When WCo6 (I4/mmm) is calculated with TM, the near-EF spin polarization is -52.90 % and the largest single-site spin moment (m_max) is 1.763 μB.
When Ge2S3H2 (R-3) is calculated with r2SCAN+D3(BJ), the calculated minimum direct band gap is 2.826 eV.
We ran DFT (PBEsol) on ordered AlAs0.8Sb0.2 (I-4) (+0.75% uniaxial strain along [001]) and found that its cell volume per atom is 24 A^3/atom.
We ran PET-MAD-S 1.6 (machine-learned potential) on Sc3RhGaAl2SnGe (Imm2) and found that its heat of formation is -0.8 eV per atom.
When YAgSe2 (P-421m) is calculated with HSE06 hybrid DFT (remark: doubtful: it includes the strain energy of another functional's geometry), the heat of formation is -1.4 eV per atom.
When NaNdO2 (R-3m) is calculated with DFT (PBEsol), the cell volume per atom is 15 A^3/atom.
We ran PET-OMat-S (machine-learned potential) on PdTa2O6 (P4_2/mnm) and found that its elastic tensor component C44 is 53.50 GPa, its VRH Poisson's ratio is 0.334, its polycrystalline longitudinal elastic wave velocity vl is 5.800 km s⁻¹, its speed of sound (shear waves, polycrystal) is 2.896 km s⁻¹ and its Debye temperature from elastic wave velocities is 417.8 K.
We ran DFT (PBEsol) on AuSn4InSb4 (P2) (at 3 GPa) and found that its lattice parameter a is 6.511 Å, its unit cell dimension b is 6.420 Å, its unit cell dimension c is 6.530 Å, its mass per unit volume is 8.370 g/cc, its ⟨dNN⟩ is 2.888 Å and its shortest Au–neighbor distance in the first coordination shell is 2.852 Å.
When SrAcFeO4 (I4mm) (spins parallel) is calculated with DFT (PBEsol), the net spin moment is 0.5 μ_B/atom.
When BaVMnP2 (I-4m2) is calculated with DFT (PBEsol) (remark: doubtful), the mass per unit volume is 5.433 g/cc, the ⟨dNN⟩ is 2.524 Å, the lattice parameter a is 3.780 Å, the unit cell dimension c is 13.06 Å and the average nearest-neighbor distance at the 8-coordinate Ba site is 3.273 Å.
We ran DFT (PBEsol) on CuHf (Pm-3m) (remark: without LO-TO splitting) and found that its highest-frequency Γ mode without LO–TO splitting is 151 cm^-1.
When CuInTe2 (I-42d) is calculated with DFT (PBEsol), the bulk modulus B0 is 51 GPa. When it is measured, the bulk modulus is 45 GPa (at room temperature).
When HfZr4Ag (P4/mmm) is calculated with r2SCAN meta-GGA, the elastic tensor component C33 is 131.5 GPa, the elastic tensor component C44 is 62.99 GPa, the VRH Poisson's ratio is 0.322, the polycrystalline longitudinal elastic wave velocity vl is 4.304 km s⁻¹, the speed of sound (shear waves, polycrystal) is 2.207 km s⁻¹ and the Debye temperature from elastic wave velocities is 262.5 K.
When Na2Li2SeTe (P4mm) is calculated with SevenNet-0 (machine-learned potential) (remark: without LO-TO splitting), the highest-frequency Γ mode without LO–TO splitting is 318 cm^-1.
We ran r2SCAN meta-GGA on Sr2HfTiO6 (P4/mmm) (at 7.5 GPa) and found that its median optical transition energy is 8.150 eV.
When MoPt3 (R-3m) is calculated with MACE-MPA-0 (machine-learned potential), the bulk modulus B0 is 258 GPa.
When BaPr2Sc2O7 (I4/mmm) is calculated with r2SCAN meta-GGA, the largest single-site spin moment (m_max) is 1.819 μB.
We ran GW (G0W0 from r2SCAN) on Sr2SnTe3 (P-3m1) (on the lattice of Ca2SnTe3) and found that its calculated band gap is 2.0 eV.
When In5MnPt6 (Immm) is calculated with SevenNet-0 (machine-learned potential) (remark: doubtful: it relaxed to a cell whose proportions differ from the given one's by over 8%), the heat of formation is -0.4 eV per atom.
When InGa7Se5S3 (P3m1) (at 4.5 GPa) is calculated with PBE0, the calculated band gap is 2.2 eV.
We ran DFT-LDA on Ta4VMn5 (P4/mmm) (+1% biaxial strain in the (001) plane) and found that its density of states within about 0.2 eV of the Fermi energy is 0.341 states/eV per atom.
We ran r2SCAN meta-GGA on chalcopyrite CuAlS2 (I-42d) (+1% biaxial strain in the (001) plane, other dimensions held) and found that its electron effective mass m* is 0.23 m_0. When unstrained CuAlS2 (I-42d) is measured, the electron mass is 0.12 m_e (single crystal, exciton reflectivity analysis).
We ran PET-OMat-S (machine-learned potential) on MgCdHgS3 (Imm2) and found that its cell volume per atom is 25 A^3/atom.
We ran HLE17 on Cs2NaRhF6 (Fm-3m) and found that its calculated band gap is 2.6 eV.
We ran OFR2 on W2Ru3IrCo2 (Pmm2) and found that its density of states within about 0.2 eV of the Fermi energy is 0.714 states/eV per atom.
We ran BEEF-vdW on Nb2Co3Ge (P6_3/mmc) and found that its density of states within about 0.4 eV of the Fermi energy is 1.176 states/eV per atom.
We ran DFT (PBEsol) on CaRu2BPb2 (P4/mmm) and found that its bulk modulus B0 is 104 GPa.
When Cu2SO3 (P2_1/c) (+1.6% biaxial strain in the (010) plane) is calculated with HSE06 hybrid DFT, the calculated band gap is 3.5 eV.
When Sr2FeAsO6 (I4/m) (spins ferromagnetic) is calculated with PBEsol+SOC, the net spin moment is 0.5 μ_B/atom.
When TiIrO4 (Cmmm) is calculated with PBEsol+DMFT, the largest paramagnetic-state d-shell local moment at long times is 0.000 μB, the instantaneous d-shell moment (maximum over sites) is 1.157 μB and the QP mass enhancement is 1.004.
When Au3Al (Immm) is calculated with r2SCAN meta-GGA, the spectral reflectance at 589 nm is 67.10 %, the n(589 nm) is 2.077, the absorption index k at 589 nm is 3.972 and the absorption index k at 193 nm is 1.594.
When ordered In0.75Al0.25Sb (P2/m) (+1.2% shear strain between [100] and [010]) is calculated with DFT (PBEsol), the density of states within about 0.2 eV of the Fermi energy is 0.601 states/eV per atom, the energy relative to the unstrained structure is 0.274 meV per atom and the τ is 0.268 GPa.